NaGaO2 [No. 122] / HSE06 / calculated largest eigenvalue gap in the neighborhood of the Fermi level: 4.494 eV / calculated E_LUMO − E_HOMO: 4.494 eV
Rb2ZrBr6 [No. 87] / evGW@r2SCAN / calculated largest eigenvalue gap in the neighborhood of the Fermi level: 5.858 eV / calculated E_LUMO − E_HOMO: 5.858 eV
Ge9Si7 [No. 160] / revPBE0 / calculated largest eigenvalue gap in the neighborhood of the Fermi level: 1.585 eV / calculated E_LUMO − E_HOMO: 1.585 eV
WReS4, Se substitutional on S (site 3 of 4) in a sheet, 1 in 24 / HISS+SOC (remark: doubtful) / calculated largest eigenvalue gap in the neighborhood of the Fermi level: 0.768 eV
AgC2N2H4S [No. 2], Zn substitutional on Ag, 1 in 6 / r²SCAN / calculated largest eigenvalue gap in the neighborhood of the Fermi level: 2.124 eV / calculated E_LUMO − E_HOMO: 0.704 eV
YI3, neutral I-site vacancy (2-fold site) in a sheet, 32-atom cell / HISS / calculated largest eigenvalue gap in the neighborhood of the Fermi level: 2.076 eV / cell spin magnetic moment: 1 μ_B / largest on-site spin moment: 0.208 μ_B
Na2PtTe2 [No. 36], neutral Na-site vacancy (7-fold site), 30-atom cell / HSE06 / calculated largest eigenvalue gap in the neighborhood of the Fermi level: 1.302 eV / calculated E_LUMO − E_HOMO: 0.000 eV
ilmenite-type ZnTiO3, Mo substitutional on Ti, 1 in 8 / r2SCAN+rVV10 (remark: doubtful: the run may have ended in a false, metastable or unconverged electronic or spin state) / calculated largest eigenvalue gap in the neighborhood of the Fermi level: 2.324 eV / calculated E_LUMO − E_HOMO: 0.000 eV; vs lab value: undoped ZnTiO3 (R-3): band gap = 3.06 eV
sulvanite-type Cu3VTe4, Ti substitutional on vanadium, 1 in 4 / HSE06 (remark: doubtful: the k-mesh, or the interpolation on it, may be too coarse) / calculated largest eigenvalue gap in the neighborhood of the Fermi level: 1.293 eV
Mg2Cd3HgTe6 [P-4m2], Bi substituting for Mg, 1 in 8 / r²SCAN / calculated largest eigenvalue gap in the neighborhood of the Fermi level: 0.979 eV / calculated E_LUMO − E_HOMO: 0.000 eV
Ca6Sn2NF [I4/mmm] / GW (G₀W₀@r2SCAN) / calculated largest eigenvalue gap in the neighborhood of the Fermi level: 0.940 eV / calculated E_LUMO − E_HOMO: 0.940 eV
NaCaCrH6 [No. 216], Zn substitutional on Cr, 1 in 4 / r²SCAN / calculated largest eigenvalue gap in the neighborhood of the Fermi level: 1.386 eV / calculated E_LUMO − E_HOMO: 0.000 eV
CaInAlS4 [No. 63], neutral Ca antisite on the In site, 28-atom cell / PBEsol / calculated largest eigenvalue gap in the neighborhood of the Fermi level: 1.638 eV / calculated E_LUMO − E_HOMO: 0.000 eV
Cd4Hg2Se3Te3 [No. 156], Ag substitutional on Hg (next to 1 Se and 3 Te), 1 in 6 / PBE0 / calculated largest eigenvalue gap in the neighborhood of the Fermi level: 0.365 eV / calculated E_LUMO − E_HOMO: 0.000 eV
Zn3In2Ge3N8 [Pm], neutral N vacancy (site 2 of 8), 32-atom cell / HSE06 (remark: doubtful) / calculated largest eigenvalue gap in the neighborhood of the Fermi level: 0.909 eV / cell spin magnetic moment: 0.000 μ_B / largest on-site spin moment: 0.000 μ_B
BaLaAuTe3 [No. 63], Co substitutional on Au, 1 in 6 / HSEsol / calculated largest eigenvalue gap in the neighborhood of the Fermi level: 1.228 eV / calculated E_LUMO − E_HOMO: 1.228 eV / cell spin magnetic moment: 2 μ_B / largest on-site spin moment: 1.965 μ_B
InAl5Sb6 [P3m1] / r2SCAN+rVV10 / calculated largest eigenvalue gap in the neighborhood of the Fermi level: 1.142 eV / calculated E_LUMO − E_HOMO: 1.142 eV
Cd6ZnS4Se3 [R3m] / HSE06 / calculated largest eigenvalue gap in the neighborhood of the Fermi level: 1.645 eV / calculated E_LUMO − E_HOMO: 1.645 eV
InGa2Al3As6 [Pmm2], Cd substituting for In, 1 in 4 / PBEsol / calculated largest eigenvalue gap in the neighborhood of the Fermi level: 0.569 eV / calculated E_LUMO − E_HOMO: 0.000 eV
CdZn4S5 [No. 8] / HSE06 / calculated largest eigenvalue gap in the neighborhood of the Fermi level: 2.970 eV / calculated E_LUMO − E_HOMO: 2.970 eV; vs lab value: CdZn4S5 (alloy, F-43m): band gap = 3.25 eV (film, 190 nm, optical absorption)
YFe2O4 [P2/m] / PBEsol / calculated largest eigenvalue gap in the neighborhood of the Fermi level: 0.367 eV / calculated E_LUMO − E_HOMO: 0.000 eV
La6MoO12 [No. 148], S substitutional on O (next to 4 La), 1 in 24 / r²SCAN / calculated largest eigenvalue gap in the neighborhood of the Fermi level: 2.459 eV / calculated E_LUMO − E_HOMO: 2.459 eV
In3Ga2Al3As8 [No. 16] / vdW-DF3-opt2 / calculated largest eigenvalue gap in the neighborhood of the Fermi level: 0.399 eV / calculated E_LUMO − E_HOMO: 0.399 eV
Y6UO12 [No. 148], neutral native Y interstitial, 38-atom cell / HSE06 (remark: doubtful) / calculated largest eigenvalue gap in the neighborhood of the Fermi level: 1.619 eV
ZrSn2S4Se2 [C2/m], As substituting for Se, 1 in 12 / AK13 / calculated largest eigenvalue gap in the neighborhood of the Fermi level: 0.589 eV / calculated E_LUMO − E_HOMO: 0.000 eV
Mg2Sn2PAs3 [No. 5] / HSE06 / calculated largest eigenvalue gap in the neighborhood of the Fermi level: 1.457 eV / calculated E_LUMO − E_HOMO: 1.457 eV
chalcopyrite CdSiAs2 [No. 122], Nb substitutional on Si, 1 in 8 / HSE06 (remark: doubtful) / calculated largest eigenvalue gap in the neighborhood of the Fermi level: 0.840 eV / cell spin magnetic moment: 1 μ_B / largest on-site spin moment: 0.725 μ_B; vs lab value: undoped CdSiAs2 (I-42d): band gap = 1.6 eV
monoclinic As2Se3, Sb substitutional on Se (site 2 of 3), 1 in 24 / HSE06+D3(BJ) / calculated largest eigenvalue gap in the neighborhood of the Fermi level: 1.088 eV / calculated E_LUMO − E_HOMO: 1.088 eV / cell spin magnetic moment: 1 μ_B / largest on-site spin moment: 0.349 μ_B; vs lab value: undoped As2Se3 (P21/c): band gap = 2.1 eV (crystalline)
K2H2FeOF5 [C2/c] / r²SCAN / calculated largest eigenvalue gap in the neighborhood of the Fermi level: 2.579 eV / calculated E_LUMO − E_HOMO: 2.579 eV
In7P2Sb5 [No. 1], Te substitutional on Sb (site 5 of 5), 1 in 10 / HSE06 / calculated largest eigenvalue gap in the neighborhood of the Fermi level: 0.206 eV / calculated E_LUMO − E_HOMO: 0.000 eV
MgC5P2H16O9Cl2 [P-1], neutral C vacancy (site 3 of 5), 70-atom cell / LDA / calculated largest eigenvalue gap in the neighborhood of the Fermi level: 4.614 eV / calculated E_LUMO − E_HOMO: 4.614 eV
Na2CdBr4 [No. 65], neutral native Na interstitial, 28-atom cell / PBEsol / calculated largest eigenvalue gap in the neighborhood of the Fermi level: 2.873 eV / calculated E_LUMO − E_HOMO: 0.000 eV